Simulation summary

zinc-blende ZnSe [F-43m] (+1% biaxial strain in the (111) plane) was studied in AM05, where its energy relative to the unstrained cell equals 1.587 meV/atom and its mean in-plane stress, positive in tension equals 1.251 GPa.
Mo3Ag [P4/mmm] was studied in PBE, where its energy of formation equals 0.42 eV per atom.
In experiments on PdTe (P63/mmc) at ambient pressure, the volume is 21.17 Å³/atom (diffraction). Within PBEsol, NiAs-type palladium monotelluride (at 3 GPa) is found to have a volume of 20.5 Å³ per atom.
Within PBEsol, epsilon-hafnium(II) hydride [No. 139] (+0.8% biaxial strain in the (001) plane) is found to have a resistivity at 300 K of 10.9 μΩ cm.